crystal	space group	system	functional	remark	result	experimental value
tetragonal NaAlSiO4	I-4	I-4 atomic arrangement with 100% mixed pairs	HSE06	-	theoretical E_gap 6.71 eV	-
Hg7S5SeTe	R3m	-	Stillinger-Weber (force field)	-	lowest q = 0 optical phonon frequency ν_opt (minus sign if imaginary) 20.19 cm-1	-
trigonal Hf2Ni3CuGa2	P3m1	uniaxially strained by -0.75% along [0001]	r²SCAN	-	V/N 14.2 Å³ per atom	-
HfSnS2Te2	P-3m1	-2% biaxial strain in the (0001) plane	rev-vdW-DF2	-	mean density of states in a window of roughly ±0.2 eV centred on EF 0.226 states/eV per atom; mean in-plane normal stress in the tension-positive convention -2.188 GPa	-
Ba2Ag4InGe3	P-4m2	-	MS-B86bl	-	V/N 23.8 Å³ per atom	-
orthorhombic SrCa3S4	Cmmm	-	PET-OMat-S (machine-learned potential)	-	V/N 24.5 Å³ per atom	-
trigonal Ga3TiSn2N2	P3m1	-	r²SCAN	-	ρ_calc 5.329 g/cm^3; mean NN distance 2.514 angstrom; lattice parameter along the a axis 3.172 angstrom; lattice parameter c 18.69 angstrom; ⟨dNN⟩ (Ga site, 3-fold coordination) 2.717 angstrom	-
monoclinic Y2SnTe4	Cm	-	r²SCAN	-	heat of formation -1.25 eV atom⁻¹	-
β-CsPbBr3	-	uniaxially strained by -3% along [100]	r²SCANh	-	theoretical minimum vertical band gap 2.679 eV	-
tetragonal Ga4GeSb2Se	I-42m	-	PET-MAD-S 1.6 (machine-learned potential)	-	Hill shear modulus 29.48 GPa; VRH-averaged elastic modulus E 74.31 GPa; C11 78.00 GPa; C12 38.73 GPa; C13 37.57 GPa; C33 81.42 GPa	-
orthorhombic ScCuAlSn	Pmmm	-	HSE12s	-	mean density of states in a window of roughly ±0.2 eV centred on EF 0.251 states/eV per atom; ⟨vF⟩ 9.068 10⁵ m/s; Hill shear modulus 56.29 GPa; VRH-averaged elastic modulus E 138.6 GPa; Poisson's ratio νH in the Hill approximation 0.231; isotropic aggregate VP 5.255 km/s	-
tetragonal Sc2IrCo	P4/mmm	P4/mmm atomic arrangement with 67% mixed pairs	PBEsol	-	net magnetization 0.06 μB per atom	-
Ca2CrSbO6	C2/m	spins parallel	optPBE-vdW	-	net magnetization 0.30 μB per atom	Ca2CrSbO6 (P21/c): saturation moment per atom = 0.236 μB (powder, 5 K, magnetometry)
rhombohedral AlSb	R-3m	at 6 gigapascals	LDA+SOC	-	mean density of states in a window of roughly ±0.2 eV centred on EF 0.497 states/eV per atom; ⟨vF⟩ 14.09 10⁵ m/s	-
trigonal MgZn2O3	P-3m1	-	PBEsol	-	K0 178 GPa	-
monoclinic SrLaZn2Si2	C2/c	-	PET-OMat-S (machine-learned potential)	-	Hill shear modulus 46.94 GPa; VRH-averaged elastic modulus E 112.6 GPa; highest Γ-point phonon frequency of the simulation cell 311.7 cm-1; energy difference ΔE with respect to the P-3m1 ordered configuration 20.37 meV per atom; Poisson's ratio νH in the Hill approximation 0.199; isotropic aggregate VP 5.042 km/s	-
CuAu-ordered Ga2PAs	P-4m2	+2% equibiaxial strain in (001), other strain components zero	HSE06@PBE	-	theoretical minimum vertical band gap 1.540 eV	GaP0.5As0.5 (alloy, F-43m): smallest direct gap = 2.04 eV (polycrystal, 1e+17 carriers per cm³, 300 K, electroreflectance)
trigonal Cd4Zn4Se7Te	P3m1	sheared by +2.25% between the [11-20] and [0001] axes	r²SCAN	-	strain energy per atom 0.637 meV per atom; shear stress σs 0.343 GPa	-
orthorhombic Sc4AsSe3	Cmmm	uniaxially strained by -1.5% along [010]	PBEsol	-	V/N 19.5 Å³ per atom	-
trigonal CaAg2S2	P-3m1	at 20 gigapascals	evGW@r²SCAN	-	theoretical E_gap 2.35 eV	-
NiIn4	Im-3m	-	HSE06	-	heat of formation -0.05 eV atom⁻¹	-
LiAg2NbSe4	P-42m	-	r²SCAN	without LO-TO splitting	top zone-centre optical mode 398 cm-1	-
rhombohedral COSe	R3m	at the lattice parameters of COS	vdW-DF2	-	K0 16 GPa	-
monoclinic TiOF2	C2/c	-	PBEsol+DMFT	-	largest long-lived d-shell local moment in the paramagnetic state 0.000 μB; maximum equal-time d-shell moment 1.092 μB	-
monoclinic Ag2CO3	-	uniaxially strained by +1.5% along [100]	HSE06	-	theoretical minimum vertical band gap 2.681 eV	-
orthorhombic YCuO3	Pbcm	-	PBEsol	-	onset of the high-absorption region (α ≥ 10/μm) 1.409 eV; reflectance (589 nm) 33.66 %; n(589 nm) 2.520; optical extinction coefficient at a wavelength of 589 nm 1.675; n(193 nm) 2.102; optical extinction coefficient at a wavelength of 193 nm 0.656	-
tetragonal Ta5Cr4	I4/mmm	(110)-plane biaxial strain: -3%	r²SCAN-L	-	theoretical E_gap 0.00 eV	-
trigonal Ti5Ni2Si2Ge2	P3m1	-	PET-OMat-S (machine-learned potential)	without LO-TO splitting	top zone-centre optical mode 349 cm-1	-
cubic Ti6PtIn	Pm-3	-	MACE-MPA-0 (machine-learned potential)	-	Hill shear modulus 53.54 GPa; VRH-averaged elastic modulus E 143.0 GPa; C11 211.4 GPa; C12 111.8 GPa; C44 56.20 GPa; Poisson's ratio νH in the Hill approximation 0.336	-
Ca2HfNb3Ir4	C222	at 4 GPa	r²SCAN	-	mean density of states in a window of roughly ±0.2 eV centred on EF 0.348 states/eV per atom	-
monoclinic Mo3WSe8	Cm	-	rev-vdW-DF2	-	energy difference ΔE with respect to the R3m ordered configuration 0.002 meV per atom	-
tetragonal Mn2CoGe	P4/mmm	-	HSE06	doubtful: it relaxed to a cell whose proportions differ from the given one's by over 8%	mean density of states in a window of roughly ±0.2 eV centred on EF 0.285 states/eV per atom; spin polarization near the Fermi level -10.46 %; Hill shear modulus 59.40 GPa; VRH-averaged elastic modulus E 141.7 GPa; C11 150.9 GPa; C12 38.95 GPa	-